Computed values

Formula  Space group  System  Functional  Remark  Result  expt.
GaScMgO4  R3m, No. 160  -  HSE06  -  calculated widest band gap in the vicinity of the Fermi level 4.970 eV; calculated energy gap between occupied and unoccupied states 4.970 eV  -
LaB4C2  Amm2, No. 38  neutral V_La, 28-atom cell, μi = μi(pure element)  PBE+D3(BJ)  doubtful: it includes the strain energy of another functional's geometry  E_f 2.14 eV  -
corundum-type In2O3  R-3c, No. 167  (0001)-oriented surface, 7.3 Å thick layer  GLLB-SC  -  calculated band-gap energy 3.51 eV  bulk In2O3 (corundum (α), R-3c): optical gap 3.7 eV
AgYSb2  P4/nmm, No. 129  (100)-oriented surface, 4.3 Å thick layer  GGA-PBEsol  -  average nearest-neighbor distance ⟨dNN⟩ 2.898 Å; distance between the top and bottom atomic planes of the slab 3.965 Å; minimum interatomic distance 2.804 Å  -
Pb2SSe  Pmmn  (100) surface, 4.3 Å film  GGA-PBE  -  ionization potential (IP) 4.83 eV  -
Ni3S4  I41/amd  neutral S-on-Ni antisite (4-fold site), 28-atom cell, S-rich  r²SCAN  doubtful: it includes the strain energy of another functional's geometry  E_f 2.24 eV  -
Ga3Ge2  R-3m  -  GGA-PBE  -  D(E) averaged from about 0.2 eV below to about 0.2 eV above EF 0.426 states/eV per atom  -
fluorite-type TiH2  -  W_Ti, substituted fraction x = 1/16  PET-OMat-S (machine-learned potential)  -  energy of substitution 2.08 eV  -
ordered Hf0.5Zr0.5S2  C2/m, No. 12  atomically thin sheet, 2 monolayers  LDA  -  electron affinity χ 5.59 eV  -
orthorhombic Ag2SO4  Fddd, No. 70  -  GGA-PBE  -  mean atomic volume 14.6 Å³/atom  volume 13.40 Å³/atom (diffraction)
Ag6Al5InO12  P-31m  -  HSEsol  -  calculated band-gap energy 2.69 eV  -
Al2B3P5  Cm  (010) surface, 6.8 Å film  GGA-PBEsol  -  specific surface energy 1.13 J/m^2  -